Calculated properties

1. W$_8$Al intermetallic in I4/mmm: r²SCAN volume 15.8 Å³/atom
2. Li$_{29}$Zn$_2$O(CN$_2$)$_{15}$(NH$_2$) in P1: r²SCAN volume 11.8 Å³/atom
3. strontium lanthanum nickel oxide SrLa$_{15}$Ni$_8$O$_{32}$ in Cm: r²SCAN+U volume 13.6 Å³/atom
4. Be$_2$B$_2$O$_5$ in P2$_1$: HSEsol volume 7.0 Å³/atom
5. tavorite-type LiAl(PO$_4$)F: r²SCAN volume 9.9 Å³/atom
6. silver cadmium aluminum sulfide AgCd$_2$AlS$_4$ in P$\bar{6}$m2: r²SCAN volume 22.3 Å³/atom
7. Sr$_2$CaMg$_4$Be$_2$N$_6$ in Cm: HSEsol volume 13.6 Å³/atom
8. calcium iridium silicide CaIr$_2$Si$_2$ in I4/mmm: r²SCAN volume 16.7 Å³/atom
9. LaPtGa$_2$ intermetallic in Cmcm: r²SCAN volume 20.6 Å³/atom
10. Sr6Ti5IrV11MoO48 in P1: r²SCAN volume 14.3 Å³/atom
11. potassium hexafluorovanadate(V) in R$\bar{3}$m: r²SCAN volume 14.2 Å³/atom
12. Mo5P6 in P-6m2: r²SCAN volume 14.9 Å³/atom
13. V$_3$Ni$_{13}$Zn$_2$ intermetallic in Cmmm: r²SCAN volume 11.0 Å³/atom
14. lithium copper niobium sulfide Li$_2$CuNbS$_4$ in P$\bar{4}$2m: r²SCAN volume 25.2 Å³/atom
15. Na10SnW3S16 in I-4: r²SCAN volume 25.0 Å³/atom
16. europium zirconium tungsten oxide EuZr$_6$WO$_{16}$ in I$\bar{4}$m2: r²SCAN volume 11.4 Å³/atom
17. Ni$_{16}$CuSn$_3$GePTeSe in I4mm: r²SCAN volume 13.0 Å³/atom
18. calcium magnesium beryllium fluoride Ca$_7$Mg$_{16}$BeF$_{48}$ in Pm: r²SCAN0 volume 12.8 Å³/atom
19. CsCl-type YIr: r²SCAN volume 20.0 Å³/atom; vs experiment: volume = 19.65 Å³/atom (diffraction)
20. Hf2TaV3O14 in R-3: r²SCAN+U volume 17.8 Å³/atom
21. strontium neodymium osmium silicide SrNd$_3$Os$_4$Si$_{12}$ in Imm2: r²SCAN volume 18.0 Å³/atom
22. silver iridium sulfide AgIrS$_2$ in R$\bar{3}$m: r²SCAN+rVV10 volume 19.4 Å³/atom
23. silver ruthenium oxide Ag$_8$Ru$_8$O$_{27}$ in P$\bar{4}$m2: r²SCAN volume 12.0 Å³/atom
24. hafnium zirconium nitride HfZr$_4$N$_6$ in C2/m: r²SCAN volume 12.8 Å³/atom
25. Ca$_{12}$Mg$_5$AuIr$_6$O$_{36}$ in P$\bar{1}$: r²SCAN volume 11.5 Å³/atom
26. mercury cadmium palladium oxide Hg$_8$Cd$_7$PdO$_{16}$ in P$\bar{1}$, spin polarization neglected: HSE volume 16.5 Å³/atom
27. hafnium gold boride Hf$_2$AuB$_3$ in Cmcm: r²SCAN volume 11.9 Å³/atom
28. MnCo$_4$Ga$_3$ intermetallic in Pmmm: r²SCAN volume 11.7 Å³/atom
29. orpiment (As2S3) in P21/c: r²SCAN+rVV10 volume 23.6 Å³/atom; vs experiment: volume = 23.14 Å³/atom (diffraction)
30. hafnium zirconium silver hydride HfZrAgH$_3$ in P4/nmm: r²SCAN volume 11.4 Å³/atom
31. strontium copper iridium oxide Sr$_7$CuIr$_{16}$O$_{48}$ in P31m: r²SCAN volume 14.0 Å³/atom
32. RbLaO(CO3) in P-6m2: r²SCAN volume 16.3 Å³/atom